[TM] V5S8 (space group C2/m), Rh substituting for S (site 1 of 3), 1 in 16 (remark: doubtful): net spin magnetisation per cell = 14.91 Bohr magnetons, maximum spin magnetic moment on a single atom = 1.885 Bohr magnetons
[r²SCAN] V3Al (space group #225), (110) face, 4.2 Å film: surface energy σ = 2.30 J m-2
[GGA-PBEsol] Sr4TeS3 (space group Pm-3m): static k value = 14.3
[HSE] Nb2NiGe2 (space group #12), (001) face, 8.2 Å film: electron work function = 4.05 eV
[HSE] Y5Rh2Pt (space group #69): average DOS within approximately ±0.4 eV of the Fermi level = 0.643 states/eV per atom
[GGA-PBEsol] Cu6Ru6NbIr3 (space group P3m1): average DOS within approximately ±0.4 eV of the Fermi level = 0.799 states/eV per atom, mixing energy relative to Cu3Ru3Ir2 and Cu3Ru3Nb2 in the P-3m1 structure = 28.25 meV/atom
[GGA-PBEsol] Pb5STe4 (space group C2/m): volume = 31.7 Å3/atom
[r2SCAN+SOC] ordered Ca2NCl0.5I0.5 (space group #166): harmonic mean of the directional hole effective masses = 0.525 m_0
[GGA-PBEsol] Ir4Rh5 (space group I4/mmm), neutral Rh-on-Ir antisite, 27-atom cell, Rh-rich: E_f = -0.04 eV
[HISS] Cs3AgF4 (space group #71), (100) face, 10.1 Å film: electron affinity = 1.14 eV
[SCAN+rVV10] C11b Cr2Al, Ni_Cr center, 1 in 18 (remark: doubtful: it includes the strain energy of another functional's geometry): energy of substitution = -0.64 eV
[PET-OMat-S (machine-learned potential)] Ta2Ge (space group #140), neutral V_Ge center, 24-atom cell, Ta-rich: E_f = 1.23 eV
[GGA-PBEsol] CaPtP (space group #194), (11-20) face, 6.0 Å film: electron work function = 3.97 eV
[N12] MgHg3Zn2S6 (space group #8), neutral V_S center (next to 3 Hg and 1 Mg), 36-atom cell, from the pure elements (remark: doubtful: it includes the strain energy of another functional's geometry): E_f = 1.64 eV
[AM05] fergusonite lutetium orthoniobate, P_O center (4-fold site), 3.12% P: net spin magnetisation per cell = 1 Bohr magnetons, maximum spin magnetic moment on a single atom = 0.468 Bohr magnetons
[LDA] Bi2Sb4SeTe8 (space group #156), neutral Sb_Te center (site 3 of 8), 45-atom cell, from the pure elements: E_f = 0.77 eV
[r2SCAN+SOC] Au2Bi3 (space group P63/mmc), (0001) surface, 13.3 Å film (remark: doubtful): average DOS within approximately ±0.2 eV of the Fermi level = 0.633 states/eV per atom
[r²SCAN] ordered In0.5Al0.5P0.5Sb0.5 (space group #156): average DOS within approximately ±0.4 eV of the Fermi level = 0.061 states/eV per atom
[r2SCAN+rVV10] Ti5Se4 (space group I4/m), B substituting for Se, 1 in 12: average DOS within approximately ±0.4 eV of the Fermi level = 0.786 states/eV per atom
[PET-OMat-S (machine-learned potential)] Hf3Ru2NiGa2Al (space group Amm2): G_VRH = 56.42 GPa, polycrystalline Young's modulus (Hill) = 150.4 GPa, highest phonon frequency at q = 0 for the cell used in the calculation = 295.3 cm-1, polycrystalline Poisson's ratio ν (Hill average) = 0.333, speed of sound (longitudinal, polycrystalline) = 4.567 km s⁻¹, shear sound speed (polycrystalline) = 2.285 km s⁻¹
[r²SCAN] BaCrS2 (space group P4/nmm): unit-cell edge length a = 4.601 Å, c lattice constant = 9.171 Å
[MACE-MPA-0 (machine-learned potential)] Y3Ir2In4 (space group #174), neutral V_Y center, 27-atom cell, from the pure elements: E_f = 3.01 eV
[GGA-PBEsol] ZrRh2Cu (space group #225), neutral V_Zr center, 32-atom cell, from the pure elements: E_f = 4.35 eV
[GGA-PBEsol] YOs2Si2 (space group I4/mmm), neutral Si vacancy, 25-atom cell, from the pure elements: E_f = 4.50 eV
[r²SCAN] TiAgAl3 (space group #160), neutral V_Ti center, 35-atom cell: average DOS within approximately ±0.4 eV of the Fermi level = 0.486 states/eV per atom
[GGA-PBEsol] ordered Sr0.5Ca0.5Si2 (space group #119), Zr_Ca center, 1 in 5: average DOS within approximately ±0.4 eV of the Fermi level = 0.308 states/eV per atom
[r2SCAN+rVV10] ZrTa2C (space group #65), (100) face, 9.6 Å film: average DOS within approximately ±0.2 eV of the Fermi level = 0.639 states/eV per atom
[r2SCAN+D3(BJ)-ATM] Pd2GeO6 (space group C2/m), sheet, 3 layers: electron effective mass = 1.04 m_0
[GGA-PBEsol] SrPbSe2 (space group #166): Debye temperature from elastic constants = 223.1 K
[SCAN+rVV10] ordered Hf0.75Zr0.25S0.5Se1.5, neutral V_Se center (site 6 of 6) in a sheet, 36-atom cell: electron work function = 4.83 eV
[r²SCAN] Mg3NbCo8 (space group P3m1), neutral Mg vacancy (next to 12 Co, 1 Mg and 3 Nb), 36-atom cell: mean radial shift ⟨Δr⟩ of the defect's first neighbours (negative if inward) = -0.035 Å, maximum host-atom displacement Δr_max = 0.187 Å
[GGA-PBEsol] C40 TiSi2 (space group P6222), (0001) surface, 8.7 Å film: computed bandgap = 0.00 eV; vs measured: bulk TiSi2 (Fddd): band gap 0 eV (a metal, no gap)